ordered AgAl0.5Ga0.5S0.5Se1.5 (P1, No. 1); DFT-PBEsol; volume 23 Å³/atom
Cu2HfS3 (P21/m, No. 11); DFT-HSE06; volume 20 Å³/atom
NbW2S3Te3 (Cm, No. 8); rVV10; volume 24 Å³/atom
HfZrCSi (P4/mmm, No. 123); SevenNet-0 (machine-learned potential); volume 17 Å³/atom
ordered Na0.75Li0.25CaTlSn (P-43m, No. 215); r²SCAN+D3(BJ)-ATM; volume 27 Å³/atom
SrMgZn2F8 (Cmmm, No. 65); DFT-r2SCAN; volume 13 Å³/atom
niobium tin carbide (Nb2SnC) (Cmcm, No. 63); PET-OMat-S (machine-learned potential); volume 16 Å³/atom
CaZnGe2N4 (I-4, No. 82); MACE-MPA-0 (machine-learned potential); volume 13 Å³/atom
BaIrRhSi2 (I-4m2, No. 119); SevenNet-l3i5 (machine-learned potential); volume 21 Å³/atom
Na2AgI3 (C2/m, No. 12); DFT-r2SCAN; volume 32 Å³/atom
ordered In0.5Al0.5Cl3 (C2, No. 5); r²SCAN+rVV10; volume 24 Å³/atom
Zr3Ti3GaSb2 (P-62m, No. 189); MACE-MPA-0 (machine-learned potential); volume 20 Å³/atom
TiTaSb (I4/mmm); DFT-PBEsol; volume 19 Å³/atom
WSSe (P-6m2, No. 187); rev-vdW-DF2; volume 19 Å³/atom
Rb2SrSn2S4 (C2/m, No. 12); DFT-r2SCAN; volume 31 Å³/atom
Ba2Y2O5 (C2/m, No. 12); DFT-HSE06; volume 17 Å³/atom
Hf2Zr6ON (Fm-3m, No. 225); DFT-r2SCAN; volume 19 Å³/atom
cubic rubidium lead bromide (Pm-3m, No. 221); DFT-PBEsol; volume 40 Å³/atom
Nb8Ir (I4/mmm, No. 139); DFT-PBEsol; volume 17 Å³/atom
YSc2GaO (Cmcm); r²SCAN+rVV10; volume 18 Å³/atom
WPd2Au2 (Cm); MACE-MPA-0 (machine-learned potential); volume 16 Å³/atom
LaLu3Al4O12 (Im-3m); MACE-MPA-0 (machine-learned potential); volume 10 Å³/atom
Ca3MnGa3Ge2 (P-62m, No. 189); DFT-r2SCAN; volume 21 Å³/atom
iron diboride (FeB2) (P63/mmc, No. 194); MACE-MPA-0 (machine-learned potential); volume 7 Å³/atom [experiment: FeB2 (P6/mmm): volume 8.12 Å³/atom (diffraction)]
NiCu3Al2 (C2/m, No. 12); PET-OMat-S (machine-learned potential); volume 13 Å³/atom
Li4ScIn3Te8 (C2/m, No. 12); PET-OMAD-S (machine-learned potential); volume 26 Å³/atom
Nb6CuPb (Pm-3, No. 200); rVV10; volume 18 Å³/atom
Nb5Mo4Ru (P4/mmm, No. 123); DFT-PBEsol; volume 16 Å³/atom
Fe2Co3Ge (P-3m1, No. 164); PET-OMat-S (machine-learned potential); volume 12 Å³/atom
AgGeSiP3 (Cm); PET-MAD-S 1.6 (machine-learned potential); volume 20 Å³/atom
Zr4Cu6AlGa (Fmm2); DFT-r2SCAN; volume 16 Å³/atom
Mg2PbSiP4 (I-4, No. 82); r²SCAN+D3(BJ); volume 23 Å³/atom